{"formula": "tetragonal TaSb2", "sg": "I4/mmm, No. 139", "case": "with the lattice vectors of HfSb2", "xc": "DFT (r2SCAN)", "mean NN distance [Å]": 3.018, "⟨d⟩ from the Ta site to its 10 NNs [Å]": 3.107}
{"formula": "orthorhombic LuSi", "sg": "Cmcm, No. 63", "xc": "DFT (r2SCAN)", "cell volume per atom [Å^3/atom]": 19.8}
{"formula": "cubic RuNiAl2", "sg": "Fm-3m, No. 225", "xc": "DFT (LDA)", "remark": "doubtful: it includes the strain energy of another functional's geometry", "formation energy [eV per atom]": -0.68}
{"formula": "TaS2F", "sg": "Imma", "xc": "DFT-PBEsol", "cell volume per atom [Å^3/atom]": 22.9}
{"formula": "trigonal Ba3ZrSnPbO9", "sg": "P3m1, No. 156", "xc": "DFT (LDA)", "conduction-band effective mass [m0]": 0.30}
{"formula": "TiTaB2", "sg": "Amm2", "xc": "hybrid DFT (HSE06)", "cell volume per atom [Å^3/atom]": 10.8}
{"formula": "orthorhombic Ca2Pt5AuAl4", "sg": "Cmmm, No. 65", "case": "-0.75% axial strain in the [001] direction", "xc": "WC", "E_strained − E_unstrained [meV atom⁻¹]": 0.681, "applied uniaxial stress (σ > 0 for tension) [GPa]": -1.740}
{"formula": "Sc2InAlN4", "sg": "C2/m", "xc": "PET-OMat-S (machine-learned potential)", "incompressibility [GPa]": 193}
{"formula": "RbAu3Te2", "sg": "P-3m1", "xc": "optPBE-vdW", "remark": "doubtful: it relaxed to a cell whose proportions differ from the given one's by over 8%; without LO-TO splitting", "ω_max(Γ) [cm^-1]": 189}
{"formula": "D019 WCo3", "sg": "P63/mmc, No. 194", "case": "(10-10) plane strained biaxially by +3%", "xc": "BEEF-vdW", "cell volume per atom [Å^3/atom]": 12.1, "measured": "unstrained WCo3 (P63/mmc): volume 11.69 Å³/atom (diffraction)"}
{"formula": "D03-ordered Fe3Al", "case": "(111) plane strained biaxially by +1.2%", "xc": "DFT-PBEsol", "remark": "without LO-TO splitting", "ω_max(Γ) [cm^-1]": 370}
{"formula": "tetragonal Li2CdSiSe4", "sg": "I-4, No. 82", "case": "-0.8% axial strain in the [100] direction", "xc": "DFT (r2SCAN)", "cell volume per atom [Å^3/atom]": 24.3}
{"formula": "rhombohedral AgSn2Sb", "sg": "R3m, No. 160", "xc": "DFT-PBEsol", "average DOS within approximately ±0.2 eV of the Fermi level [states/eV per atom]": 0.490, "mean magnitude of the group velocity on the Fermi surface [10⁵ m/s]": 8.548, "Hill-averaged shear modulus GH [GPa]": 11.30, "Young's modulus E in the Hill approximation [GPa]": 31.88, "C11 [GPa]": 68.84, "C12 [GPa]": 49.76}
{"formula": "tetragonal ZrNbCB", "sg": "P4/mmm, No. 123", "xc": "WC", "cell volume per atom [Å^3/atom]": 12.4}
{"formula": "tetragonal HfMoGa", "sg": "I4mm, No. 107", "xc": "PET-OMat-S (machine-learned potential)", "remark": "without LO-TO splitting", "ω_max(Γ) [cm^-1]": 201}
{"formula": "tetragonal GeSi7", "sg": "P-4m2, No. 115", "case": "-1.5% axial strain in the [001] direction", "xc": "Tersoff (force field)", "cell volume per atom [Å^3/atom]": 20.2}
{"formula": "rhombohedral SrAgIn2", "sg": "R3m, No. 160", "xc": "DFT (r2SCAN)", "a [Å]": 4.765, "unit cell dimension c [Å]": 17.51, "ρ_calc [g/cm³]": 6.150, "mean NN distance [Å]": 2.968}
{"formula": "La2AgMg", "sg": "Amm2", "case": "on the lattice of Sr2AgMg", "xc": "DFT-PBEsol", "theoretical band gap Eg [eV]": 0.00}
{"formula": "tetragonal InGa2Al2As5", "sg": "I-4m2, No. 119", "case": "-3% axial strain in the [110] direction", "xc": "GFN1-xTB (tight binding)", "E_strained − E_unstrained [meV atom⁻¹]": 3.096, "applied uniaxial stress (σ > 0 for tension) [GPa]": -1.357}
{"formula": "rhombohedral HgZnS2", "sg": "R3m, No. 160", "xc": "hybrid DFT (HSE06)", "theoretical band gap Eg [eV]": 1.22}
{"formula": "Zn5S2SeTe2", "sg": "Cm", "case": "+2% biaxial strain in the (001) plane, other dimensions held", "xc": "AM05", "theoretical minimum direct band gap [eV]": 0.847}
{"formula": "brookite TiO2", "sg": "Pbca", "case": "+2.25% shear strain between [100] and [001]", "xc": "DFT (r2SCAN)", "lowest optical phonon frequency at Γ (imaginary shown as negative) [cm^-1]": 119.3}
{"formula": "tetragonal BaS2", "sg": "I4/mcm, No. 140", "case": "(001) plane strained biaxially by +1.5%", "xc": "DFT (r2SCAN)", "a [Å]": 6.458, "unit cell dimension c [Å]": 8.128, "ρ_calc [g/cm³]": 3.946, "mean NN distance [Å]": 2.504, "minimum first-shell distance around S [Å]": 2.109, "maximum distance from S to its first-shell neighbors [Å]": 2.109, "measured": "unstrained BaS2 (YbS2 type, C2/c): density 3.84 g/cm³ (single crystal, X-ray density, X-ray diffraction)"}
{"formula": "GaB3N4", "sg": "Pm", "case": "on the lattice of ScB3N4", "xc": "DFT-PBEsol", "lowest optical phonon frequency at Γ (imaginary shown as negative) [cm^-1]": 197.8}
{"formula": "FeSn4", "sg": "I4/mmm", "xc": "DFT-PBEsol", "average DOS within approximately ±0.4 eV of the Fermi level [states/eV per atom]": 0.623, "Hill-averaged shear modulus GH [GPa]": 44.64, "Young's modulus E in the Hill approximation [GPa]": 112.3, "highest Γ-point phonon frequency of the simulation cell [cm^-1]": 228.8, "isotropic Poisson ratio (VRH)": 0.258, "longitudinal wave speed cL in a polycrystal [km/s]": 4.178}
{"formula": "trigonal HfTaGaC", "sg": "P-3m1, No. 164", "case": "(11-20) plane strained biaxially by +0.5%", "xc": "PET-MAD-S 1.6 (machine-learned potential)", "lowest optical phonon frequency at Γ (imaginary shown as negative) [cm^-1]": 58.17}
{"formula": "K2ZrCl2I4", "sg": "C2/m", "xc": "PET-OMat-S+D3(BJ) (machine-learned potential)", "cell volume per atom [Å^3/atom]": 35.8}
{"formula": "monoclinic InAlPSb", "sg": "Cm, No. 8", "xc": "DFT (LDA)", "formation energy [eV per atom]": -0.21}
{"formula": "ZnCd4SSe4", "sg": "Imm2", "xc": "DFT-PBEsol", "lowest optical phonon frequency at Γ (imaginary shown as negative) [cm^-1]": 34.03}
{"formula": "tetragonal SrAg2PbS4", "sg": "I-42m, No. 121", "case": "+1.5% axial strain in the [100] direction", "xc": "r²SCAN+SOC", "theoretical band gap Eg [eV]": 0.00}
{"formula": "tetragonal YScSbAsO8", "sg": "I-4m2, No. 119", "xc": "AM05", "formation energy [eV per atom]": -2.13}
{"formula": "Pb2SSe", "sg": "I41/amd", "case": "at 2 GPa", "xc": "hybrid DFT (HSE06)", "theoretical band gap Eg [eV]": 0.66, "measured": "PbS0.5Se0.5 (alloy, Fm-3m) at ambient pressure: band gap 0.33 eV (300 K)"}